Calculated properties

| Compound | Space group | System | Theory | Remark | Result | experimental value |
|---|---|---|---|---|---|---|
| TaCo3Si5 | I-4m2, #119 | - | PET-OMat-S (machine-learned potential) | - | C44 46.50 GPa; Poisson's ratio ν_H in the Hill approximation 0.350; aggregate compressional wave velocity V_P 6.131 km s⁻¹; v_t (polycrystal) 2.948 km s⁻¹; Debye temperature (elastic) 412.7 K | - |
| C6H9N5Pd | P-1 | - | r2SCAN+D3(BJ) | - | average volume per atom 9.6 Å³/atom | volume 10.02 Å³/atom (150 K, diffraction) |
| BaCaCd2Bi4 | Imma | - | BEEF-vdW | doubtful: it includes the strain energy of another functional's geometry | E_f -0.43 eV atom⁻¹ | - |
| Rb2Al2PbSn | P4mm, #99 | +6.75% shear, axes [110] and [001] | DFT-PBEsol | - | calculated band-gap energy 0.00 eV | - |
| Pd4AgGa | Cmmm, #65 | - | DFT-PBEsol | - | calculated band-gap energy 0.00 eV | - |
| MnP-type MoAs | - | -0.75% axial strain in the [010] direction | HSEsol | - | calculated band-gap energy 0.00 eV | - |
| NbPt2Co | P4/mmm, #123 | - | DFT-PBEsol | - | crystal density 15.88 g/cm³; mean distance to the closest neighbouring atom 2.695 Å; lattice parameter a 3.811 Å; unit-cell edge length c 3.903 Å; mean distance d_avg of the 12 nearest atoms from the Pt site 2.717 Å | - |
| AlGaN2 | P3m1 | - | RPA@r2SCAN | - | E_f -0.79 eV atom⁻¹ | - |
| IrRhZnAl | F-43m | - | DFT-r2SCAN | doubtful | density of states N(E) averaged over approximately E_F ± 0.4 eV 0.278 states/eV per atom | - |
| Sc2NO | R-3m | - | DFT-PBEsol | - | average volume per atom 11.0 Å³/atom | - |
| SrZn2Sb2 | P-3m1, #164 | +2.4% axial strain in the [1-100] direction | DFT-PBEsol | - | density of states N(E) averaged over approximately E_F ± 0.2 eV 0.057 states/eV per atom; ΔE vs. the undeformed cell 3.426 meV per atom; axial stress under uniaxial loading (tensile positive) 1.783 GPa | - |
| LiCa2AgCl6 | R3, #146 | - | r2SCANh | - | calculated smallest valence-to-conduction band gap at the same k-point 5.117 eV | - |
| BaNi4O7 | P6_3/m, #176 | - | DFT-HSE06 | - | density of states N(E) averaged over approximately E_F ± 0.4 eV 0.178 states/eV per atom; spin polarization P close to the Fermi level -99.93 %; maximum spin magnetic moment on a single atom 1.737 μ_B | - |
| Pb3Si13 | R3m, #160 | +3% axial strain in the [0001] direction | DFT-HSE06 | - | calculated band-gap energy 0.00 eV | - |
| Heusler VNi2Al | - | - | DFT-r2SCAN | - | density of states N(E) averaged over approximately E_F ± 0.2 eV 0.820 states/eV per atom; Fermi-surface average of v_F 2.575 10⁵ m/s; arithmetic mean of the Voigt and Reuss shear moduli 65.89 GPa; E_Hill 178.1 GPa; C11 233.9 GPa; C12 182.8 GPa | - |
| MgLuNi2P2 | P-3m1, #164 | - | DFT-PBEsol | - | density of states N(E) averaged over approximately E_F ± 0.2 eV 0.432 states/eV per atom; arithmetic mean of the Voigt and Reuss shear moduli 51.32 GPa; E_Hill 133.4 GPa; C11 265.5 GPa; C12 120.9 GPa; C13 67.60 GPa | - |